Simulation summary

| crystal | space group | case | measured | functional | cell volume per atom [Å³ per atom] |
|---|---|---|---|---|---|
| TaMoN2 | P63/mmc | - | - | DFT-r2SCAN | 10.4 |
| TiWCo4 | No. 216 | [110] axis strained uniaxially by -1% | - | EAM (force field) | 12.9 |
| ZB InP | - | - | volume 25.03 Å³/atom (diffraction) | GFN1-xTB (tight binding) | 26.7 |
| antiperovskite Sr3PbO | Pm-3m | - | volume 27.32 Å³/atom (diffraction) | revPBE | 29.0 |
| Bi3Fe2AlO9 | No. 65 | - | - | DFT-PBEsol | 11.0 |
| GeSSe | No. 156 | - | - | PBE+D3(BJ) | 20.7 |
| In2GeSiO7 | No. 8 | - | - | DFT-PBEsol | 12.4 |
| NbTaN2 | No. 44 | - | - | DFT-PBEsol | 10.6 |
| In4P2AsSb | Pmm2 | - | - | DFT-PBE | 29.6 |
| Er3CrGe2 | No. 62 | - | - | DFT-PBE | 22.1 |
| LiNbO3-type ZnSnO3 | No. 161 | - | - | rigid-ion Morse (force field) | 11.0 |
| In2GaAlO6 | No. 8 | - | - | SevenNet-0 (machine-learned potential) | 12.3 |
| In2AsP | No. 115 | +2.4% biaxial strain parallel to (001) | - | DFT (LDA) | 26.4 |
| BaSrZr2O6 | No. 123 | - | - | rigid-ion Morse (force field) | 14.6 |
| hexagonal TaSi2 | - | - | volume 14.47 Å³/atom (diffraction) | RPBE | 14.9 |
| Cs6K3MnSb4 | P63/mmc | - | - | DFT-PBE | 45.2 |